Computed values

PBEsol predicts that a neutral aluminum vacancy in Ba$_3$Al$_2$Si$_2$ in No. 71 (35-atom cell, from the pure elements) has an energy of formation of 1.52 eV.

HSE06@PBE predicts that a sheet of rhombohedral WS$_2$ (2 layers) (remark: doubtful) has an ionization potential of 5.41 eV. In experiments on WS2 (R3m), the ionisation energy is 5.74 eV (film, 1 layer).

PBEsol gives a neutral tellurium vacancy in PtSeTe in No. 156 (27-atom cell, from the pure elements) an energy of formation of 1.93 eV.

PBEsol predicts that the (11-20) surface of TiTaCN in R3m (7.7 Å film) has a γ$_{surf}$ of 3.32 J/m².

PBE predicts that ε-Ti2N in P42/mnm has an E$_{form}$ of -1.33 eV atom⁻¹. Experimentally, it has a formation enthalpy of -397.4 kJ/mol (handbook value quoted as experimental).

PBE+D3(BJ) gives TaSnS$_4$ in No. 10 a cell parameter a of 5.631 Å, a b lattice parameter of 3.510 Å, a unit-cell edge length c of 6.462 Å, a volumetric mass density of 5.564 g/cm³, a mean NN distance of 2.488 Å and a conventional-cell β of 90.97 deg.

WC predicts that the (001) surface plane of C54 TiSi$_2$ in No. 70 (4.3 Å film) has an electron work function of 3.97 eV. In experiments on TiSi2 (Fddd), the work function is 4 eV.

LDA predicts that a sheet of rhombohedral MoS$_2$ (5 layers) (remark: doubtful) has a CBM depth below vacuum of 4.62 eV. Measurements on MoS2 (P63/mmc) find an electron affinity of 4 eV.

PBEsol predicts that the (010) surface of orthorhombic PtSi in Pnma (5.4 Å film) has an electron work function of 4.88 eV. As measured, PtSi (Pnma) has a work function of 5.4 eV (approximate mid-value of reported values).

PBEsol predicts that a carbon-on-nitrogen substitution (4-fold site) in TiGeN$_2$O in No. 8 (8.33% C) has a cell parameter a of 5.446 Å, a b lattice parameter of 9.951 Å, a unit-cell edge length c of 5.386 Å, an average nearest-neighbor distance at the 4-coordinate dopant site of 2.051 Å and a volumetric strain based on volume per atom of 1.789 %.

PBE predicts that the (010) surface plane of FeB-type TiSi (5.5 Å film) has a mean NN distance of 2.450 Å, a distance between the top and bottom atomic planes of the slab of 3.895 Å and a smallest interatomic separation of 2.375 Å.

r²SCAN predicts that a sheet of ordered GaTe$_{0.25}$Se$_{0.25}$S$_{0.5}$ has a cell parameter a of 3.763 Å, a mean NN distance of 2.430 Å, a geometric thickness (center to center of the outermost atoms) of 4.853 Å, an average distance between Se and its 3 nearest neighbours of 2.440 Å and an average distance between Te and its 3 nearest neighbours of 2.607 Å.

PBEsol gives the (10-10) surface plane of w-BN in No. 186 (8.8 Å film) an ionization potential of 6.39 eV.

PBE predicts that the (11-20) surface of hexagonal WSi2 in P6422 (10.0 Å film) has a mean NN distance of 2.540 Å, a distance between the top and bottom atomic planes of the slab of 9.445 Å and a smallest interatomic separation of 2.467 Å.

rev-vdW-DF2 predicts that Sn substituting for Al (next to 9 Al and 3 Mo) in NbMoAl10 in R-3 (1 in 40) has a D(E) averaged from about 0.4 eV below to about 0.4 eV above E$_F$ of 0.236 states/eV per atom.

PBE predicts that ordered Sn$_{0.5}$Si$_{0.25}$Ge$_{0.25}$O$_2$ in No. 71 (remark: doubtful: it includes the strain energy of another functional's geometry) has a ΔE$_{mix}$ vs. Cmmm SnGeO$_4$ and Cmmm SnSiO$_4$ of 3.417 meV per atom.

PBE+D3(BJ) gives an iron-on-molybdenum substitution in NbMoS$_2$Se$_2$ in No. 187 (1 in 4) a ΔE$_{sub}$ of 1.91 eV.

LDA predicts that the (100) surface plane of AuTlSe$_2$ in No. 119 (5.5 Å film) has a calculated bandgap energy of 0.00 eV.

PBE gives the (10-10) surface of R8 Si in R-3 (8.9 Å film, hydrogen-capped) a centre-to-centre vertical distance between the film's highest and lowest atoms other than hydrogen of 9.312 Å and a minimum pair distance r$_{min}$ (H atoms omitted) of 2.337 Å.

LAK gives Sc2GaIn3N6 in C2/m (remark: doubtful: it includes the strain energy of another functional's geometry) a ΔE$_{mix}$ vs. R-3m ScInN$_2$ and R-3m GaInN$_2$ of 10.88 meV per atom.

PBEsol predicts that ordered Hf$_{0.25}$Zr$_{0.5}$Ti$_{1.25}$N in No. 38 has an E$_{form}$ of -1.43 eV atom⁻¹.

r²SCAN+D3(BJ)-ATM predicts that the (110) surface plane of vacancy-ordered double perovskite Cs$_2$PtBr$_6$ (3.8 Å film) has a γ$_{surf}$ of 0.19 J/m².

LDA predicts that the (100) surface plane of orthorhombic TiNiSi in No. 62 (9.1 Å film) has a D(E) averaged from about 0.2 eV below to about 0.2 eV above E$_F$ of 0.671 states/eV per atom.

PBEsol predicts that the (11-20) surface plane of ordered Cd$_{0.5}$Hg$_{0.5}$S in No. 156 (6.2 Å film) has an ionization potential of 5.94 eV.

PET-MAD-S 1.6 (machine-learned potential) gives the (10-10) surface plane of MgZn2-type YRe$_2$ (4.7 Å film) a γ$_{surf}$ of 2.22 J/m².

LDA gives Ge$_2$Sb$_2$S$_5$ in No. 8 a volumetric mass density of 4.620 g/cm³, a mean NN distance of 2.539 Å, a cell parameter a of 12.07 Å, a b lattice parameter of 5.371 Å, a unit-cell edge length c of 8.524 Å and a conventional-cell β of 134.4 deg.

PBE predicts that a neutral N interstitial in Nb2CrB2 in P4/mbm (30-atom cell) has a largest displacement of a host atom of 0.213 Å.

r²SCAN+D3(BJ)-ATM predicts that neutral sulfur on the tellurium site (3-fold site) in ordered Bi$_2$S$_{1.5}$Te$_{1.5}$ in No. 2 (30-atom cell, from the pure elements) (remark: doubtful: it includes the strain energy of another functional's geometry) has an energy of formation of -0.33 eV.

WC predicts that the (010) surface plane of ZrTiNbN$_3$ in No. 44 (8.8 Å film) has an electron work function of 2.61 eV.

r²SCAN predicts that the (100) surface plane of MgCdZnO$_3$ in No. 11 (5.5 Å film) has an electron work function of 4.02 eV.

PBE predicts that a nitrogen-on-oxygen substitution in HfZrCO in No. 160 (1 in 7) has a D(E) averaged from about 0.4 eV below to about 0.4 eV above E$_F$ of 0.278 states/eV per atom.

PBE gives Li$_2$CuO$_2$ in No. 71 an E$_{form}$ of -1.41 eV atom⁻¹. In experiments on it, the formation enthalpy is -780.6 kJ/mol (powder, 298 K, HCl solution calorimetry at room temperature).